First-principles data

Calculations on trigonal AsBrCd2 (P3m1, no. 156) ((0001) plane strained biaxially by -0.5%) with DFT-HSE06 yield a calculated band gap of 0.00 eV. With DFT-PBEsol, we obtain for tetragonal La2NiO6Ti (P4/mmm, no. 123) a net magnetic moment of 0.03 μB per atom. Calculations on SiGeO4 (Cmmm) (-0.75% biaxial strain in the (001) plane) with DFT-PBEsol yield a volume of 8.5 Å³ per atom. With PET-OMat-S (machine-learned potential), we obtain for rhombohedral HfNbO4 (R-3m, no. 166) ((0001) plane strained biaxially by -3%) a volume of 10.5 Å³ per atom. Calculations on zinc-blende ZnS (F-43m, no. 216) with optB88-vdW yield a volume of 20.3 Å³ per atom. In the lab, it shows a volume of 19.09 Å³/atom (diffraction). Calculations on layered lithium cobalt dioxide (R-3m, no. 166) with revPBE yield an elastic constant C33 of 209.6 GPa, an elastic constant C44 of 55.84 GPa, a Poisson's ratio (Hill average) of 0.251, a longitudinal speed of sound in a polycrystal of 7.246 km/s, a transverse speed of sound in a polycrystal of 4.179 km/s and an elastic Debye temperature of 678.5 K. In experiments on LiCoO2 (R-3m), the Poisson's ratio is 0.24 (pulse-echo ultrasound), the longitudinal speed of sound is 6.96 km/s (roughly, at 95% of full density, by pulse-echo ultrasound, on a textured polycrystal) and the transverse speed of sound is 4.088 km/s (polycrystal, 95% dense, ultrasonic pulse-echo). With DFT (LDA), we obtain for trigonal ordered Mg0.5Zn0.5Se (P3m1, no. 156) (remark: without LO-TO splitting) a highest zone-center phonon frequency of 301 cm⁻¹. With LAK, we obtain for orthorhombic GeO3Sn (Amm2, no. 38) a volume of 13.6 Å³ per atom. Calculations on monoclinic ordered Hf0.5Zr0.5V2N3 (C2/m, no. 12) with revPBE yield a density of states within about 0.4 eV of the Fermi level of 0.569 states/eV per atom. With DFT-PBEsol, we obtain for tetragonal ordered Sc0.5In0.5N (P4/mmm, no. 123) a lowest optical phonon at the zone centre (negative if imaginary) of 150.2 cm⁻¹. Calculations on tetragonal NSiTa2 (P4/mmm, no. 123) with PET-OMat-S (machine-learned potential) yield a bulk modulus of 236 GPa. Calculations on orthorhombic ordered TaSi0.5Ge0.5 (Pmmm, no. 47) with DFT-PBEsol (remark: without LO-TO splitting) yield a highest zone-center phonon frequency of 360 cm⁻¹.